Computed values

With DFT (r2SCAN), we obtain for TiTaMo<sub>4</sub> (space group #10) (biaxial ε<sub>∥</sub> = -1.5%, (001) plane) a volume per atom of 16 Å³ per atom.
Calculations on NaCoF<sub>3</sub> (space group #62) with PBE+U yield a volume per atom of 12 Å³ per atom. As measured, it has a volume of 11.83 Å³/atom (293 K, diffraction).
With vdW-DF-cx, we obtain for hexagonal close-packed Ti a volume per atom of 17 Å³ per atom. In experiments on Ti (P63/mmc), the volume is 17.66 Å³/atom (diffraction).
Calculations on ordered Hf<sub>0.5</sub>Zr<sub>0.5</sub>Mo<sub>2</sub>N<sub>3</sub> (space group #149) with DFT (r2SCAN) yield a volume per atom of 11 Å³ per atom.
Calculations on Ni4GeSi (space group P-6m2) with DFT-PBE yield a volume per atom of 12 Å³ per atom.
Calculations on tausonite (SrTiO<sub>3</sub>) (biaxial ε<sub>∥</sub> = +2.4%, (110) plane) with RPBE yield a volume per atom of 13 Å³ per atom. In experiments on unstrained SrTiO3 (Pm-3m), the volume is 11.91 Å³/atom (diffraction).
Calculations on GdScSi<sub>4</sub> (space group #119) with MACE-MPA-0 (machine-learned potential) yield a volume per atom of 18 Å³ per atom.
Calculations on VMn (space group #221) with DFT (r2SCAN) yield a volume per atom of 12 Å³ per atom. In the lab, it shows a volume of 12.19 Å³/atom (diffraction).
With DFT (r2SCAN), we obtain for Ta<sub>2</sub>RuN<sub>3</sub> (space group #174) a volume per atom of 11 Å³ per atom.
Calculations on ordered SnS<sub>0.125</sub>Te<sub>0.875</sub> (space group #47) with PET-OMAD-S (machine-learned potential) yield a volume per atom of 30 Å³ per atom.
Calculations on antifluorite Li<sub>2</sub>Te with DFT-PBEsol yield a volume per atom of 22 Å³ per atom. Measurements on it find a volume of 22.93 Å³/atom (diffraction).
With DFT (LDA), we obtain for HfPtSe<sub>4</sub> (space group #10) a volume per atom of 22 Å³ per atom.
With DFT-PBE, we obtain for BeCd<sub>2</sub>HgTe<sub>4</sub> (space group #6) (biaxial ε<sub>∥</sub> = +1.5%, (010) plane) a volume per atom of 33 Å³ per atom.
Calculations on MnCoPt<sub>6</sub> (space group #99) (+1.5% strain applied along the [100] axis) with PET-OMat-S (machine-learned potential) yield a volume per atom of 15 Å³ per atom.
With PBE+U, we obtain for NaTl<sub>2</sub>MnF<sub>6</sub> (space group #139) a volume per atom of 16 Å³ per atom.
Calculations on 1T-PtSe<sub>2</sub> with PBE+rVV10L yield a volume per atom of 21 Å³ per atom. Experiment gives PtSe2 (P-3m1) a volume of 20.18 Å³/atom (diffraction).